- InS in No. 194, ultrathin sheet, 4-layer-thick film: r²SCAN+D3(BJ) ionization potential 6.2 eV
- (112̄0)-oriented wurtzite GaAs surface in No. 186, film thickness 6.1 Å: RPBE ionization potential 5.2 eV; vs lab value: GaAs (phase not stated): ionisation energy = 5.47 eV (photothreshold)
- 4H-PbI₂, ultrathin sheet, 3-layer-thick film: r²SCAN+rVV10 ionization potential 6.5 eV
- (010)-oriented β-Li₅AlO₄ surface, film thickness 12.8 Å: PBE0@PBE ionization potential 6.5 eV
- orthorhombic Sb₂Se₃ in No. 62, ultrathin sheet, 2-layer-thick film: r²SCAN+D4 ionization potential 5.2 eV; vs lab value: Sb2Se3 (orthorhombic, Pbnm setting, Pnma): ionisation energy = 5.13 eV ((100) face, XPS valence band edge and secondary electron cut-off)
- (112̄0)-oriented Li₃AgPCl surface in No. 160, film thickness 14.2 Å: HSE06@PBE ionization potential 4.9 eV
- (100)-oriented ScInO₃ surface in No. 12, film thickness 11.5 Å: PBE ionization potential 6.6 eV
- In5As3Sb2 in I-4m2, (100) surface, 8.9 Å film: PBEsol ionization potential 4.6 eV
- BaSe2 in C2/c, (010) surface, 9.6 Å film: PBE ionization potential 4.1 eV
- karrooite (MgTi₂O₅) in No. 63, (001) surface plane, film thickness 10.0 Å: PW91 ionization potential 6.1 eV
- (101̄0)-oriented 4H-SiC surface in No. 186, 8.0 Å film with H-terminated surfaces: HSE03 ionization potential 5.5 eV
- monoclinic InSe, ultrathin sheet, 2-layer-thick film: PBE0@PBE ionization potential 6.1 eV
- (100)-oriented GaPO₄ surface in No. 82, film thickness 9.9 Å: HSE06 ionization potential 9.8 eV
- (110)-oriented cubic InP surface in No. 216, film thickness 16.9 Å: PBE ionization potential 5.2 eV; vs lab value: ionisation energy = 5.85 eV ((110) face, photoemission)
- TiS2, sheet: HSE06 ionization potential 6.0 eV
- WSeTe in No. 164, ultrathin sheet, 3-layer-thick film: LDA (remark: doubtful) ionization potential 5.1 eV
- (112̄0)-oriented CsCd₄As₃ surface in No. 166, film thickness 9.0 Å: PBEsol ionization potential 4.0 eV
- HfSSe in No. 156, ultrathin sheet, 3-layer-thick film: PBE (remark: doubtful) ionization potential 5.8 eV
- monoclinic HfO2 in P21/c, (001) surface, 5.2 Å film: PBE ionization potential 7.1 eV
- SnO₂, (001) surface slab, t ≈ 8 Å, outermost Sn atoms replaced with Hf: RPBE ionization potential 4.9 eV
- (001)-oriented rock-salt AlN surface, film thickness 14.2 Å: PBEsol ionization potential 4.8 eV; vs lab value: AlN (P63mc): ionisation energy = 9.5 eV (air-exposed epitaxial film, unchanged after sputter and anneal, synchrotron ARUPS)
- Hf₂ZrSeS₅, ultrathin sheet: PBEsol ionization potential 6.1 eV
- K2S in Fm-3m, (111) surface, 17.2 Å film: HSEsol ionization potential 3.9 eV
- (100)-oriented CsO₃Cl surface in No. 31, film thickness 9.8 Å: r2SCAN ionization potential 6.5 eV